When O5S2Ti2Y2 [I4/mmm] is calculated with DFT (PBEsol) (remark: without LO-TO splitting), the maximum zone-center phonon frequency (no LO-TO splitting) is 868 1/cm. We ran GFN1-xTB (tight binding) on B1 CTi (remark: without LO-TO splitting) and found that its maximum zone-center phonon frequency (no LO-TO splitting) is 380 1/cm. When C2Na2Pd [P-3m1] is calculated with DFT (PBEsol) (remark: without LO-TO splitting), the maximum zone-center phonon frequency (no LO-TO splitting) is 1863 1/cm. In the lab, it shows a highest zone-centre phonon of 1862 cm⁻¹ (powder, Raman). When ordered Ge0.5Si0.5C [R3m] is calculated with PET-OMAD-S (machine-learned potential) (remark: without LO-TO splitting), the maximum zone-center phonon frequency (no LO-TO splitting) is 928 1/cm. We ran GFN1-xTB (tight binding) on In6SbAs2P3 [P31m] (+2% biaxial strain in the (0001) plane, other dimensions held) (remark: without LO-TO splitting) and found that its maximum zone-center phonon frequency (no LO-TO splitting) is 309 1/cm. When CdI2-type I2Mg [P-3m1] is calculated with vdW-DF2 (remark: without LO-TO splitting), the maximum zone-center phonon frequency (no LO-TO splitting) is 248 1/cm. We ran PET-OMat-S (machine-learned potential) on Al7PAs6 [Imm2] (remark: without LO-TO splitting) and found that its maximum zone-center phonon frequency (no LO-TO splitting) is 420 1/cm. When ordered In0.5Ga0.5P0.625As0.375 [P1] is calculated with PET-MAD-S 1.6 (machine-learned potential) (remark: without LO-TO splitting), the maximum zone-center phonon frequency (no LO-TO splitting) is 344 1/cm. When wurtzite HgTe is calculated with DFT (PBEsol) (remark: without LO-TO splitting), the maximum zone-center phonon frequency (no LO-TO splitting) is 136 1/cm. Experiment gives HgTe (zinc blende, F-43m) a highest zone-centre phonon of 116 cm⁻¹ (film, 1.5 K, resonant Raman scattering). When LiMn [Pm-3m] (at the lattice parameters of MnV) is calculated with DFT (PBE) (remark: without LO-TO splitting), the maximum zone-center phonon frequency (no LO-TO splitting) is 477 1/cm. When CoGePtSi [Pm] is calculated with MACE-MPA-0 (machine-learned potential) (remark: without LO-TO splitting), the maximum zone-center phonon frequency (no LO-TO splitting) is 360 1/cm. When Rh2Si2Y [I4/mmm] (under 6 GPa pressure) is calculated with r2SCAN meta-GGA (remark: without LO-TO splitting), the maximum zone-center phonon frequency (no LO-TO splitting) is 482 1/cm. When C3Nb2Ta [R32] is calculated with PET-MAD-S 1.6 (machine-learned potential) (remark: without LO-TO splitting), the maximum zone-center phonon frequency (no LO-TO splitting) is 550 1/cm. We ran DFT (PBEsol) on a freestanding sheet of CaCdCl4 (at the lattice parameters of CaZnCl4) (remark: without LO-TO splitting) and found that its maximum zone-center phonon frequency (no LO-TO splitting) is 306 1/cm. When NiAs-type MnSe [P6_3/mmc] (biaxial ε∥ = -2%, (0001) plane) is calculated with DFT-LDA (remark: without LO-TO splitting), the maximum zone-center phonon frequency (no LO-TO splitting) is 211 1/cm. When In2NSb [P-4m2] is calculated with MACE-MPA-0 (machine-learned potential) (remark: doubtful: it relaxed to a cell whose proportions differ from the given one's by over 8%; without LO-TO splitting), the maximum zone-center phonon frequency (no LO-TO splitting) is 378 1/cm. When zinc-blende AlAs [F-43m] (+1% biaxial strain in the (001) plane, other dimensions held) is calculated with CHGNet 0.3.0 (machine-learned potential) (remark: without LO-TO splitting), the maximum zone-center phonon frequency (no LO-TO splitting) is 237 1/cm. When unstrained AlAs (zinc blende, F-43m) is measured, the highest zone-centre phonon is 363 cm⁻¹ (Raman). We ran r2SCAN meta-GGA on a sheet of MoTe2 (-0.8% uniaxial strain in its plane, at right angles to a shortest lattice vector) (remark: without LO-TO splitting) and found that its maximum zone-center phonon frequency (no LO-TO splitting) is 293 1/cm. When ordered Na0.5Li0.5BiHf2O6 [Pm] is calculated with MACE-MPA-0 (machine-learned potential) (remark: without LO-TO splitting), the maximum zone-center phonon frequency (no LO-TO splitting) is 752 1/cm. When Al3As2Sb [P3m1] (biaxial ε∥ = -0.5%, (0001) plane) is calculated with DFT (PBEsol) (remark: without LO-TO splitting), the maximum zone-center phonon frequency (no LO-TO splitting) is 375 1/cm. When MoO6Sr2Ti [P4/mmm] is calculated with CHGNet 0.3.0 (machine-learned potential) (remark: without LO-TO splitting), the maximum zone-center phonon frequency (no LO-TO splitting) is 611 1/cm. When ordered CdTe0.75Se0.25 [P-43m] (+3% biaxial strain in (111), no Poisson relaxation) is calculated with PET-OMAD-S (machine-learned potential) (remark: without LO-TO splitting), the maximum zone-center phonon frequency (no LO-TO splitting) is 148 1/cm. We ran DFT (PBE) on cubic O3PbTi (remark: without LO-TO splitting) and found that its maximum zone-center phonon frequency (no LO-TO splitting) is 464 1/cm. In experiments on O3PbTi (tetragonal perovskite, P4mm), the highest zone-centre phonon is 626.8 cm⁻¹ (ceramic, 300 K, unpolarised Raman). When ordered In0.5Ga0.5As [P3m1] (+1.6% biaxial strain in (0001), no Poisson relaxation) is calculated with MACE-MPA-0 (machine-learned potential) (remark: without LO-TO splitting), the maximum zone-center phonon frequency (no LO-TO splitting) is 228 1/cm.